DFT results

According to DFT-r2SCAN, RhTa (Pmma) has a N(E) within ~0.4 eV of EF of 0.776 states/eV per atom, a modulus of rigidity (Hill average) of 73.14 GPa, a polycrystalline Young's modulus (Hill) of 200.3 GPa, a Voigt-Reuss-Hill Poisson ratio ν_VRH of 0.369, a longitudinal wave velocity of the polycrystalline aggregate of 4.835 km/s and a shear sound speed (polycrystalline) of 2.202 km/s. At the PET-OMat-S (machine-learned potential) level, Zr3Sb (I-4) shows an average volume per atom of 23.2 Å^3/atom. According to MACE-MPA-0 (machine-learned potential), CuIn4O7 (C2/m) has a modulus of rigidity (Hill average) of 28.85 GPa, a polycrystalline Young's modulus (Hill) of 79.13 GPa, a Voigt-Reuss-Hill Poisson ratio ν_VRH of 0.371, a longitudinal wave velocity of the polycrystalline aggregate of 4.775 km/s, a shear sound speed (polycrystalline) of 2.160 km/s and a Debye temperature (elastic) of 299.4 K. At the SevenNet-l3i5+D3(BJ) (machine-learned potential) level, bromoform (CHBr3) (P6_3) (at a pressure of 4.5 GPa) (remark: without LO-TO splitting) shows an ω_max(Γ) of 3137 1/cm. According to rev-vdW-DF2, As2Sb2S3Te3 (P2/m) has a ΔEf of -0.10 eV per atom. At the DFT-PBEsol level, Ti2Ir2CoCuAl2 (P-4m2) (spins up-up-down) shows a nearest-neighbor distance averaged over all atoms of 2.588 Å. At the DFT-r2SCAN level, Ag7Pt3 (C2/m) (+0.75% biaxial strain parallel to (001)) shows an average volume per atom of 16.6 Å^3/atom. According to HISS+SOC, AuNiAg2 (P4/mmm) (at a pressure of 6 GPa) has an average volume per atom of 15.0 Å^3/atom. According to mTASK, CdAgCsSe2 (I-4m2) (lattice fixed to that of CsAgCdTe2) has an optical transition energy (median) of 7.061 eV. According to DFT-PBEsol, MoBa3Se6 (C2/m) has a ΔEf of -1.17 eV per atom. At the MS2 level, Nb2SC MAX phase (P6_3/mmc) shows a N(E) within ~0.2 eV of EF of 0.401 states/eV per atom. According to PET-OMat-S (machine-learned potential), Ti4InN2S (P-6m2) (+2.4% biaxial strain in the (11-20) plane) has an average volume per atom of 13.9 Å^3/atom. At the DFT-r2SCAN level, Zn2SnSeTe2 (P3m1) shows a ΔEf of -0.40 eV per atom. At the DFT-r2SCAN level, LaPS (Pnma) ([100] axis strained by +3%, remaining dimensions unchanged) shows a hole eff. mass (directional harmonic avg.) of 2.610 m₀, an E_strain of 8.369 meV per atom and a uniaxial tensile stress (negative in compression) of 3.732 GPa. According to mBEEF, SnMoTe4 (Cmc2_1) has a magnetic moment per atom of 0.19 Bohr magnetons per atom. At the DFT (LDA) level, PdZrGe (Pnma) (remark: doubtful: it includes the strain energy of another functional's geometry) shows a ΔEf of -0.98 eV per atom. According to PET-OMat-S (machine-learned potential), GaAl2Zn3Co6 (Cmmm) has a ΔEf of -0.26 eV per atom. According to SevenNet-0 (machine-learned potential), CaSiOSe2 (P2_12_12_1) has a ΔEf of -1.73 eV per atom. At the DFT-r2SCAN level, Hg2AuAg3O8 (P-1) ([100] axis strained by +2%, remaining dimensions unchanged) shows an electron effective mass m* of 2.75 m₀. According to DFT-HSE06, SnTiAgS4 (Imma) has a theoretical VBM–CBM gap of 0.00 eV. At the r2SCAN-L level, Ag4TeSe2 (P1) (remark: doubtful: it includes the strain energy of another functional's geometry) shows a ΔEf of -0.04 eV per atom. At the DFT-r2SCAN level, NbMo2Pt2Ga6 (Cm) (on the lattice of NbMo2Pt2Al6) shows a N(E) within ~0.4 eV of EF of 0.546 states/eV per atom. At the PBEsol+DMFT level, CsTiSe2 (C2/c) (-3% biaxial strain in the (100) plane) shows a largest long-lived d-shell local moment in the paramagnetic state of 0.672 Bohr magnetons, a largest instantaneous d-shell moment m_inst of 1.563 Bohr magnetons and a mass enhancement factor of 2.122. At the PET-OMat-S (machine-learned potential) level, Hg2PbSSe2 (P3m1) shows an average volume per atom of 25.3 Å^3/atom. At the DFT-PBEsol level, In2Ni3PtZr2 (P-4m2) shows a N(E) within ~0.2 eV of EF of 0.731 states/eV per atom. At the DFT-PBEsol level, NiCo5Mo2 (Amm2) shows an average volume per atom of 11.1 Å^3/atom. At the MS1 level, CaTlF3 (Pm-3m) shows an average volume per atom of 18.2 Å^3/atom. At the WC level, HgSnBi2 (Fm-3m) (remark: doubtful) shows a N(E) within ~0.2 eV of EF of 0.664 states/eV per atom and an avg. Fermi velocity vF of 8.116 10⁵ m/s. According to DFT-r2SCAN, Cu2GeSe3 (Cc) has a cell parameter a of 6.787 Å, a lattice parameter b of 11.82 Å, a unit-cell edge length c of 6.829 Å, a ρ of 5.603 g/cc, a nearest-neighbor distance averaged over all atoms of 2.386 Å and a ∠(a, c) of the conventional cell of 109.2 °. Experiment gives Cu2GeSe3 (Cc) a = 6.77, b = 11.862, c = 6.771 Å (single crystal, 293 K, single-crystal X-ray diffraction, on the paper's own axes). Experiment gives Cu2GeSe3 (Imm2) a density of 5.57 g/cm³. At the DFT-r2SCAN level, Nb2MgO5 (Cmcm) shows a cell parameter a of 3.730 Å, a lattice parameter b of 10.86 Å, a unit-cell edge length c of 9.797 Å, a ρ of 4.857 g/cc and a nearest-neighbor distance averaged over all atoms of 1.964 Å. According to DFT (LDA), Al2ZnCu3 (P4/mmm) (remark: doubtful: it includes the strain energy of another functional's geometry) has an energy difference ΔE with respect to the Immm phase of 4.14 meV per atom. At the SevenNet-0 (machine-learned potential) level, Al4Ru6SiGe (C2/m) (uniaxial [100] strain of -0.5%) shows an average volume per atom of 13.4 Å^3/atom.